Computed values

| compound | space group | case | expt. | functional | remark | result |
|---|---|---|---|---|---|---|
| ordered Ta₀.₅Nb₀.₅W | Pmmm, orthorhombic | under biaxial strain of -1.5% in the (001) plane | - | SevenNet-0 (machine-learned potential) | - | strain energy per atom 5.552 meV/atom; direction-averaged in-plane stress σ_ip (positive for tension) -3.542 GPa |
| cadmium diiodide | - | two-dimensional structure | - | BLYP | - | ionization potential 6.36 eV |
| CaCuFeP₂ | I4̄m2, tetragonal | - | - | MACE-MPA-0 (machine-learned potential) | not the ground state | c44 63.85 GPa; Hill-averaged Poisson ratio 0.203; longitudinal wave velocity of the polycrystalline aggregate 5.624 km/s; transverse acoustic velocity v_T in polycrystalline form 3.435 km/s; Debye characteristic temperature from elastic data 454.8 K |
| Ba₄Pd₄Li₃CdZn₄ | R3m, rhombohedral | - | - | BEEF-vdW | - | volume per atom 26.2 Å³ per atom |
| TaAl2 | Pnma | - | - | AM05 | - | density of states within about 0.4 eV of the Fermi energy 0.403 states/eV per atom |
| C6FI2N3O6 | C2 | at 0.5 GPa | - | PET-OMat-S+D3(BJ) (machine-learned potential) | - | volume per atom 14.8 Å³ per atom |
| Mn₂Mo₃Pt₂Ni₃ | P4/mmm, tetragonal | under biaxial strain of -1% in the (110) plane | - | MACE-MPA-0 (machine-learned potential) | - | strain energy per atom 2.475 meV/atom; direction-averaged in-plane stress σ_ip (positive for tension) -2.932 GPa |
| NbCu₂CoAl₂ | Pmma, orthorhombic | uniaxially strained by -1% along [010] | - | DFT (r2SCAN) | - | density of states within about 0.4 eV of the Fermi energy 0.532 states/eV per atom; strain energy per atom 0.433 meV/atom; uniaxial stress σ (positive in tension) -1.002 GPa |
| PbCdS₂ | P4/mmm, tetragonal | - | - | hybrid DFT (HSE06) | doubtful: it includes the strain energy of another functional's geometry | heat of formation -0.50 eV per atom |
| COSe | R3m, rhombohedral | - | - | QSGW | - | theoretical direct band gap 8.303 eV |
| magnesium molybdate | P4/nbm, tetragonal | - | MgMoO4 (C2/m): formation enthalpy -329.9 kcal/mol (298 K) | DFT (PBEsol) | - | heat of formation -2.29 eV per atom |
| Ti₆ZnSn | P4/mmm, tetragonal | under biaxial strain of -1.5% in the (001) plane | - | DFT (r2SCAN) | - | strain energy per atom 4.393 meV/atom; direction-averaged in-plane stress σ_ip (positive for tension) -2.620 GPa |
| Hf₃PdCoAuAl₃ | P6̄, hexagonal | - | - | BEEF-vdW | - | heat of formation -0.57 eV per atom |
| La₅ScP₆ | C2/m, monoclinic | - | - | DFT (r2SCAN) | - | calculated density 4.851 g cm⁻³; ⟨d_NN⟩ 2.905 angstrom; cell parameter a 7.296 angstrom; unit-cell edge length b 12.63 angstrom; unit-cell edge length c 7.292 angstrom; lattice parameter β (conventional cell) 109.5 deg |
| Cs₂KZrOF₅ | I4mm, tetragonal | - | - | SevenNet-l3i5+D3(BJ) (machine-learned potential) | - | heat of formation -3.19 eV per atom |
| Ti2AlC | R3m | - | - | N12 | - | density of states within about 0.2 eV of the Fermi energy 0.378 states/eV per atom; avg. Fermi velocity v_F 3.778 10⁵ m/s |
| U2RhIn8 | P4/mmm | - | - | TM | not the ground state; doubtful: it includes the strain energy of another functional's geometry | heat of formation -0.21 eV per atom |
| Pb4SSe2Te | R3m | - | - | PET-MAD-S 1.6 (machine-learned potential) | without LO-TO splitting | top zone-centre optical mode 204 cm^-1 |
| face-centered cubic argon | - | - | bulk modulus 2.68 GPa (solid, 0 K, zero-temperature value) | HSE06+D3 | - | bulk modulus B_0 2 GPa |
| InCuS2 | R-3m | - | InCuS2 (I-42d): electron mass 0.16 m_e | hybrid DFT (HSE06) | doubtful | average electron effective mass 0.23 m_0 |
| CH₇Ga₃O | P1̄, triclinic | - | - | DD-r2SCANH | - | theoretical electronic band gap 4.91 eV |
| CdI3 | C2 | - | - | rev-vdW-DF2 | - | average electron effective mass 0.74 m_0 |
| WCr2PtC | P4/mmm | on the lattice of WCr2PtN | - | DFT (r2SCAN) | - | transverse acoustic velocity v_T in polycrystalline form 3.339 km/s; Debye characteristic temperature from elastic data 474.4 K |
| Cd5S2SeTe2 | I4mm | at 2 GPa | - | vdW-DF-cx | - | volume per atom 23.3 Å³ per atom |
| C4H21NO6 | P21/m | at 2 GPa | - | DD-r2SCANH | - | theoretical electronic band gap 8.82 eV |
| Ga₂S₂Te | I4₁md, tetragonal | uniaxially strained by +1% along [100] | - | hybrid DFT (HSE06) | doubtful | hole effective mass (harmonic mean over directions) 1.717 m_0 |
| C₈H₁₉AlCl₂N₂ | P2₁, monoclinic | - | - | rVV10 | doubtful | hole effective mass (harmonic mean over directions) 5.699 m_0 |
| potassium hexafluororuthenate(V) | R3̄, rhombohedral | - | - | DD-r2SCANH | - | onset of the high-absorption region (α ≥ 10/μm) 8.914 eV; reflectance at 589 nm 3.594 %; n(589 nm) 1.468; extinction coefficient at 589 nm 0.000; n(193 nm) 1.575; extinction coefficient at 193 nm 0.000 |
| HfSn₂S₂Se₄ | Cm, monoclinic | +2.4% axial strain along [010] at fixed cross-section | - | vdW-DF-cx | - | theoretical direct band gap 0.706 eV |
| Cd₃Hg₂ZnSe₆ | P3m1, trigonal | - | - | DFT (r2SCAN) | - | min. optical phonon freq. at Γ (imag. as negative) 13.86 cm^-1 |
| α-plumbous oxide | - | uniaxially strained by -2% along [100] | - | r2SCAN+rVV10 | - | average electron effective mass 0.33 m_0 |
| NaCdF3 | R3c | - | - | PET-MAD-S 1.6 (machine-learned potential) | - | c44 25.50 GPa; Hill-averaged Poisson ratio 0.335; longitudinal wave velocity of the polycrystalline aggregate 4.313 km/s; transverse acoustic velocity v_T in polycrystalline form 2.147 km/s; Debye characteristic temperature from elastic data 296.4 K |